First-principles data

Formula  Space group  Case  Functional  Remark  Magnetic moment [μB per atom]  lab value
WVS3Te  P3m1  on the lattice of WMoS3Te  PBE+D3(BJ)  -  0.13  -
Rb2LiCo3F12 (rubidium lithium cobalt fluoride)  C2/m, no. 12  -  PBE+U  -  0.22  -
Na6MnCl8  Fm-3m  -  DFT-PBE  -  0.33  -
Fe3Co3Si2 (iron cobalt silicide)  R3m, no. 160  -  PBE+D2  -  1.33  Fe1.5Co1.5Si (alloy, Fm-3m): saturation moment per atom 1.405 μB (1.8 K, SQUID magnetometry)
Sr2ZrVO6 (strontium zirconium vanadium oxide)  P4/mmm, no. 123  biaxial ε∥ = +1.5%, (001) plane  DFT-PBEsol  -  0.10  -
Rb2TlFeF6 (rubidium thallium iron fluoride)  Fm-3m, no. 225  -  PBE+U  -  0.00  -
Cs3Mn2VO6 (cesium manganese vanadium oxide)  P-1, no. 2  -  PBE+U  -  0.50  -
Co-Pd compound Co3Pd  Pmmm, no. 47  -  DFT-r2SCAN  -  1.50  -
TiVO4  Pc  +0.5% uniaxial strain along [001]  DFT-PBE  -  0.17  -
LiNiO2 (lithium nickel oxide)  C2/m, no. 12  (100)-plane biaxial strain: +4.5%, cell clamped out of plane  DFT-PBE  -  0.25  -
ZrVS4  P-6m2  on the lattice of ZrMoS4  DFT (LDA)  doubtful  0.08  -
Mn2TeSe  R-3m, no. 166  under +4.5% shear between [11-20] and [0001]  DFT (LDA)  -  0.00  -
NiY2O4 (nickel yttrium oxide)  I4/mmm, no. 139  -  DFT-PBEsol  -  0.07  -
Nb3Fe3Ga2C2  P-4m2  on the lattice of Cr3Fe3Ga2C2  DFT-PBE  doubtful  0.38  -
Mn2NbMoO8 (manganese niobium molybdenum oxide)  Pm, no. 6  -  DFT-PBE  doubtful  0.63  -
InFe2GaO6  P-3m1  +1.5% biaxial strain in the (10-10) plane  DFT-PBE  -  0.86  -
La2TiFeO6 (lanthanum titanium iron oxide)  R-3, no. 148  (0001)-plane biaxial strain: +2%, cell clamped out of plane  DFT-PBEsol  -  0.40  -
CrMn3O8 (chromium manganese oxide)  C2/m, no. 12  -  DFT-r2SCAN  -  0.08  -
Co10B4CTe  I422, no. 97  (001)-plane biaxial strain: -3%, cell clamped out of plane  DFT-PBE  -  0.13  -
KCoV2O7 (potassium cobalt vanadium oxide)  P2/c, no. 13  -  PBE+U  -  0.00  -
L10 MnPd  P4/mmm, no. 123  -  PW91  -  0.00  -
Eu-Pd-Pb compound EuPdPb  Pnma, no. 62  -  PBE+U  -  2.38  saturation moment per atom 2.133 μB (powder, in a saturating field, 3 K, vibrating sample magnetometry at 80 kOe)
WTi3O8  C2/m  +2.25% biaxial strain in the (010) plane  DFT (LDA)  -  0.00  -
Mg2Cr2MnO8  Pmn21  -  DFT-r2SCAN  -  0.54  -